Simulation summary

optB86b-vdW predicts that Os4Li3Si3 (space group C2/m) (remark: doubtful: it includes the strain energy of another functional's geometry) has a formation enthalpy of -0.05 eV atom⁻¹. PBE gives MgCd4Se5 (space group I-4m2) a calculated direct band gap of 1.081 eV. PBEsol gives HfNbSi₂O₈ (space group I4̄) (remark: doubtful) an average DOS within approximately ±0.4 eV of the Fermi level of 0.238 states/eV per atom. PBE predicts that elpasolite Cs2LiYCl6 (space group Fm-3m) (-2.4% uniaxial strain along [001], other dimensions held) has an average nearest-neighbor distance ⟨d_NN⟩ of 2.825 Å, a shortest Cl–neighbor distance in the first coordination shell of 2.547 Å and a maximum distance from Cl to its first-shell neighbors of 2.666 Å. PET-OMAD-S (machine-learned potential) gives Be3La2P4 (space group P-6m2) a G_VRH of 30.81 GPa, an aggregate Young's modulus Y (VRH) of 78.79 GPa, a C11 of 98.01 GPa, a C12 of 33.25 GPa, a C13 of 39.91 GPa and a C33 of 114.2 GPa. SevenNet-l3i5+D3(BJ) (machine-learned potential) gives K2ClBr (space group R-3m) (+3% uniaxial strain along [11-20]) a V/N of 33.3 Å³ per atom. PBEsol gives Ag6AsPO8 (space group P23) (at 4 GPa) a cell length a of 5.969 Å, a volumetric mass density of 6.881 g/cc, an average nearest-neighbor distance ⟨d_NN⟩ of 1.883 Å, a shortest P–neighbor distance in the first coordination shell of 1.559 Å, a maximum distance from P to its first-shell neighbors of 1.559 Å and a dilatation ΔV/V of -3.713 %. MACE-MPA-0 (machine-learned potential) gives copper indium oxide (space group P4mm) a V/N of 13.4 Å³ per atom. In experiments on CuInO2 (R-3m), the volume is 13.60 Å³/atom (diffraction).